DFT results

| Crystal | Symmetry | Case | lab value | Functional | Remark | Result |
|---|---|---|---|---|---|---|
| MnPdTe4 | C2/m | - | - | DFT (PBEsol) | - | cell length a 12.75 angstrom; lattice parameter b 3.887 angstrom; unit cell dimension c 6.870 angstrom; theoretical density 7.745 g/cc; average nearest-neighbor distance ⟨dNN⟩ 2.633 angstrom; interaxial angle β in the conventional cell 122.2 deg |
| Y₂Pt₄GeSi₃ | P4̄m2, tetragonal | - | - | DFT (r2SCAN) | - | cell length a 4.204 angstrom; unit cell dimension c 9.883 angstrom |
| In₃Ga₅Se₄S₄ | P1, triclinic | Sb-for-S substitution (site 2 of 4), 1 in every 8 substituted | - | rVV10 | - | cell length a 3.912 angstrom; lattice parameter b 6.782 angstrom; unit cell dimension c 16.33 angstrom; average distance from the dopant site to its 3 nearest neighbors 2.678 angstrom; volume change per atom 1.590 % |
| Mn₃Fe₄ | R3m, rhombohedral | - | - | DFT (r2SCAN) | not the ground state | cell length a 2.641 angstrom; unit cell dimension c 44.46 angstrom |
| La3Y5S8 | R-3m | - | - | DFT (r2SCAN) | - | cell length a 7.963 angstrom; unit cell dimension c 19.86 angstrom |
| Sr₂MgAg | Fm3̄m, cubic | - | - | DFT (r2SCAN) | - | cell length a 8.091 angstrom |
| Fr₂RbGaF₆ | Fm3̄m, cubic | Al-for-Ga substitution, 1 in every 4 substituted | - | hybrid DFT (HSE06) | - | cell length a 9.294 angstrom; average distance from the dopant site to its 6 nearest neighbors 1.833 angstrom; volume change per atom -0.943 % |
| Hf2TiN3 | P21/m | Zr substituting for Hf (site 1 of 2), 12.5% Zr | - | DFT (r2SCAN) | - | cell length a 5.449 angstrom; lattice parameter b 3.152 angstrom; unit cell dimension c 7.694 angstrom; average distance from the dopant site to its 6 nearest neighbors 2.271 angstrom; volume change per atom 0.312 % |
| SnGeSi2O8 | P2 | Bi substituting for Sn, 1 in 4 | - | hybrid DFT (HSE06) | - | cell length a 4.352 angstrom; lattice parameter b 5.271 angstrom; unit cell dimension c 4.776 angstrom; average distance from the dopant site to its 6 nearest neighbors 2.140 angstrom; volume change per atom 1.694 % |
| Ta2O5 | Pmmn | Sn substituting for Ta, 12.5% Sn | - | DFT (r2SCAN) | - | cell length a 3.853 angstrom; lattice parameter b 13.10 angstrom; unit cell dimension c 3.867 angstrom; average distance from the dopant site to its 6 nearest neighbors 2.048 angstrom; volume change per atom 0.912 % |
| LiPd2 | Fd-3m | Ag substituting for Li, 1 in 8 | - | DFT (r2SCAN) | - | cell length a 7.342 angstrom; average distance from the dopant site to its 16 nearest neighbors 3.075 angstrom; volume change per atom 0.036 % |
| GdRu₂Si₂ | I4/mmm, tetragonal | - | a = 4.165, c = 9.613 Å (tetragonal ThCr2Si2-type, 300 K, neutron powder diffraction) | DFT (PBEsol) | - | cell length a 4.144 angstrom; unit cell dimension c 9.562 angstrom |
| Sr₂MgRhO₆ | I4/m, tetragonal | - | - | DFT (r2SCAN) | not the ground state | cell length a 5.531 angstrom; unit cell dimension c 7.948 angstrom |
| Rh₂AgCu₃ | P4/mmm, tetragonal | - | - | DFT (r2SCAN) | - | cell length a 2.726 angstrom; unit cell dimension c 10.76 angstrom; theoretical density 10.47 g/cc; average nearest-neighbor distance ⟨dNN⟩ 2.613 angstrom; avg. distance from Rh to its 12 NNs 2.637 angstrom |
| La₅NS₄ | C2/m, monoclinic | - | - | DFT (PBEsol) | - | cell length a 6.876 angstrom; lattice parameter b 3.972 angstrom; unit cell dimension c 17.02 angstrom |
| Y2NiZn | Fm-3m | Pt substituting for Ni, 1 in 8 | - | DFT (r2SCAN) | - | cell length a 6.943 angstrom; average distance from the dopant site to its 8 nearest neighbors 3.026 angstrom; volume change per atom 0.587 % |